Computed values

crystal  space group  case  functional  result  measured
PbFCl  P63/mmc  O substituting for F, 12.5% O  LDA  net spin magnetic moment per cell 1 μB; max. atomic spin moment ms 0.854 μB  -
SnGeO4(110) slab  I4_1md  7.0 Å thick film  GGA-PBE  CBM depth below vacuum 6.31 eV  -
InGaAl4N6  Cm  point defect H_i^0, 36-atom host supercell  GGA-PBEsol  maximum host-atom displacement 0.391 angstrom  -
Co3NiB2(110) slab  Fmm2  3.6 Å thick film  GGA-PBE  density of states within about 0.2 eV of the Fermi energy 1.149 states/eV per atom; spin polarization around the Fermi energy -60.99 %; max. atomic spin moment ms 1.442 μB  -
w-AlN(10-10) slab  -  10.8 Å thick film  GGA-PBEsol  ionisation energy 5.70 eV  AlN (P63mc): ionisation energy 9.5 eV (air-exposed epitaxial film, unchanged after sputter and anneal, synchrotron ARUPS)
Pb2SeTe(11-20) slab  R-3m  6.7 Å thick film  GGA-PBEsol  average nearest-neighbor distance 3.014 angstrom; distance between the top and bottom atomic planes of the slab 4.507 angstrom; closest atom–atom distance 2.954 angstrom  -
LiGaAsI  R3m  neutral I-on-Li antisite, 28-atom cell  GGA-PBE  mean radial displacement of the defect's first coordination shell (positive outward) 0.329 angstrom; maximum host-atom displacement 0.995 angstrom  -
YLuSi2O7  C2  point defect N_O (site 3 of 4), dopant: N, 14.3%  revPBE  net spin magnetic moment per cell 1 μB; max. atomic spin moment ms 0.659 μB  -
ilmenite LiNbO3(10-11) slab  -  17.3 Å thick film  r²SCAN+D3(BJ)  ionisation energy 7.70 eV  -
Ni2GeSi  P21/m  (010) surface, 6.8 Å film  GGA-PBE  surface energy σ 1.59 J m⁻²  -
MnP-type PtGe(001) slab  Pnma  12.2 Å thick film  PET-MAD-S 1.6 (machine-learned potential)  surface energy σ 1.15 J m⁻²  -
rock salt HfC  Fm-3m  -  PET-MAD-S 1.6 (machine-learned potential)  enthalpy of formation -1.12 eV/atom  formation enthalpy -1.078 eV/atom (298 K)
ZrTe5  Cmcm  2D sheet, 1 monolayer  PET-MAD-S 1.6+D3(BJ) (machine-learned potential)  enthalpy of formation -0.51 eV/atom  -
double perovskite Sr2AlTaO6  Fm-3m  point defect Al_Ta^0, 40-atom host supercell  GGA-PBEsol  mean radial displacement of the defect's first coordination shell (positive outward) -0.037 angstrom; maximum host-atom displacement 0.077 angstrom  -
wurtzite CdTe  P63mc  (11-20) surface, 11.5 Å film  r²SCAN  ionisation energy 5.63 eV  CdTe (F-43m): ionisation energy 5.8 eV
MnBr2  -  2D sheet  PBE+U  max. atomic spin moment ms 4.579 μB  -